trigonal Mg2HgZnS4 in #156 by DFT-HSE06 => calculated smallest direct gap 2.134 eV
rhombohedral Ga5AlN4P2 in #146, gallium-site boron (BGa) (next to 4 N), 1 in 10 by r²SCAN+rVV10 => substitution energy 2.94 eV
Ir6NiGa5, (001)-oriented film, about 13 Å thick ({110} on the underlying cubic axes), with Cd for the outermost Ga by DFT-PBEsol => magnetic moment 0.07 μB/atom
tetragonal Fe2Ga8AlIn in #87 by DFT-r2SCAN (remark: doubtful: the cell and its end members may not have kept one structure) => energy of mixing from FeGa4Al and FeGa4In in the I4/mcm structure 5.674 meV/atom
NbCr in Pm-3m by DFT-PBEsol => volume 14.3 Å³/atom
orthorhombic Ge3C in #44 by PET-OMat-S (machine-learned potential) (remark: without LO-TO splitting) => highest zone-center phonon 715 cm-1
TiPt2Ga in Pmmn, neutral Ti-on-Pt antisite, 32-atom cell, from the pure elements by r²SCAN+SOC (remark: doubtful: it includes the strain energy of another functional's geometry) => formation energy 0.75 eV
monoclinic Mg3Se2Te in #9 by DFT-HSE06 => electron effective mass 0.20 m_e
Mo2SSeTe2, neutral tellurium vacancy (VTe) (site 2 of 2) in a sheet, 36-atom cell by DFT-HSE06 (remark: doubtful) => electron affinity 4.14 eV
monoclinic AlNb2C in #8 by PET-OMAD-S (machine-learned potential) => shear modulus (Hill average) 103.8 GPa, Young's modulus (Hill average) 256.8 GPa, Poisson's ratio (Hill average) 0.236, longitudinal speed of sound in a polycrystal 6.800 km/s, transverse speed of sound in a polycrystal 3.995 km/s, elastic Debye temperature 542.6 K [lab value: AlNb2C (211 MAX phase, P63/mmc): longitudinal speed of sound 7165 m/s, Debye temperature 540 K (calorimetric); AlNb2C (P63/mmc): shear modulus 117 GPa (polycrystal, ultrasonic speeds of sound), Young's modulus 286 GPa, Poisson's ratio 0.21 (polycrystal, ultrasonic speeds of sound), transverse speed of sound 4.306 km/s (polycrystal, ultrasonic speeds of sound)]
tetragonal V8Mo(100) surface in #139, 8.9 Å film by DFT-r2SCAN => work function 3.75 eV
cubic Cs2LuAgCl6 in #225, neutral silver-on-cesium antisite (AgCs), 40-atom cell by DD-r²SCANH => calculated widest gap near the Fermi level 6.625 eV, calculated gap between filled and empty levels 6.625 eV